At the SevenNet-0 (machine-learned potential) level, a sheet of Sb2Se2Te (-1.6% biaxial strain in its plane) shows an energy relative to the unstrained cell of 2.845 meV/atom and a mean in-plane stress, positive in tension of -0.968 N/m.

According to DFT (PBEsol), Ta5W5N12 [P321, No. 150] has a lattice constant a of 5.048 Å, a lattice constant c of 10.56 Å, a density of 14.19 g/cm³, a mean distance to the nearest neighbour of 2.102 Å, a shortest distance from W to its first shell of neighbours of 2.098 Å and a longest distance from W to its first shell of neighbours of 2.197 Å.

According to DFT (PBEsol), SnHgSeTe [Pmm2, No. 25] (-1% uniaxial strain along [001]) has a density of states within about 0.2 eV of the Fermi level of 0.225 states/eV per atom, a mean Fermi velocity of 6.993 10⁵ m/s, an energy relative to the unstrained cell of 0.219 meV/atom and a uniaxial stress, positive in tension of -0.310 GPa.

As measured, Mo (Im-3m) has a volume of 15.59 Å³/atom (diffraction). According to DFT-LDA, body-centered cubic Mo has a volume of 15.1 Å³ per atom.

At the MACE-MPA-0 (machine-learned potential) level, Hf3NbO8 [I-42m] shows a lowest optical phonon at the zone centre (negative if imaginary) of 78.08 cm⁻¹.

According to r2SCAN meta-GGA, cubic perovskite BaGeO3 (started as C2/m) has an energy relative to the Pm-3m structure of -0.22 meV/atom.

According to MACE-MPA-0 (machine-learned potential), PbB2CGe [Ima2, No. 46] (at 9 GPa) has a volume of 13.8 Å³ per atom.

According to DFT (PBEsol), cubic SrF2 [Fm-3m] has a calculated smallest direct gap of 7.002 eV.